First-principles data

formula	space group	system	expt.	theory	remark	volume per atom [Å³ per atom]
FrAgSnCl<sub>2</sub>F<sub>4</sub>	#5	+0.8% biaxial strain in the (001) plane	-	DFT (PBEsol)	-	26
CH<sub>3</sub>N<sub>3</sub>O<sub>2</sub>S	#2	at 1 GPa	CH3N3O2S (P-1) at ambient pressure: volume = 11.45 Å³/atom (120 K, diffraction)	rVV10	-	11
ordered Ba0.5Sr0.5RhO3	#156	+1.2% (0001) biaxial strain	-	PET-OMat-S (machine-learned potential)	-	15
KScSeTe	#160	-	-	r2SCAN meta-GGA	-	29
Ca3Hf2S7	I4/mmm	-	-	MACE-MPA-0 (machine-learned potential)	-	24
InAl3BP5	Cm	-	-	HSE06 hybrid DFT	-	19
AgCo<sub>3</sub>CuAl<sub>3</sub>	#99	-	-	r2SCAN meta-GGA	-	13
WGaI6	F-43m	-	-	DFT (PBEsol)	-	39
GaAlP2	P3m1	-2% biaxial strain in the (0001) plane	-	GFN1-xTB (tight binding)	-	21
Mg2AlBiO6	R3	-0.8% biaxial strain in the (0001) plane	-	r2SCAN meta-GGA	-	10
Sc<sub>2</sub>FeAlC	#123	at 3 GPa	-	DFT-LDA	-	14
Ru<sub>2</sub>GeSi	#4	-	-	vdW-DF3-opt1	-	14
B1 zinc telluride	-	-	ZnTe (F-43m): volume = 28.22 Å³/atom (diffraction)	SCAN	-	23
AuPd<sub>4</sub>Sb	#166	-	-	PET-MAD-S 1.6 (machine-learned potential)	-	19
ScTi<sub>2</sub>FeO<sub>6</sub>	#146	-	-	DFT (PBEsol)	-	10
BaZnCd<sub>6</sub>	#123	-	-	DFT-LDA	-	24
AgAuAl	Cmmm	-	-	r2SCAN meta-GGA	-	16
Zr<sub>4</sub>MoGa<sub>3</sub>	#140	at 8 GPa	-	PET-OMat-S (machine-learned potential)	-	18
Pb<sub>7</sub>SnTe<sub>8</sub>	#225	-	-	MACE-MPA-0 (machine-learned potential)	-	35
NaK<sub>3</sub>ZrSe<sub>2</sub>S<sub>2</sub>	#35	-	-	r2SCAN meta-GGA	-	53
PrVO<sub>3</sub>	#221	-	volume = 11.77 Å³/atom (diffraction)	DFT (PBEsol)	-	11
C<sub>28</sub>H<sub>14</sub>O<sub>6</sub>	#14	at 8 GPa	C28H14O6 (P21/c) at ambient pressure: volume = 10.24 Å³/atom (diffraction)	rVV10	doubtful: the cell isn't fully relaxed	8
PbCdSTe	R3m	at 1.5 GPa	-	vdW-DF-cx	-	26
CeFeGa2	Cmcm	-	-	PET-OMat-S (machine-learned potential)	-	18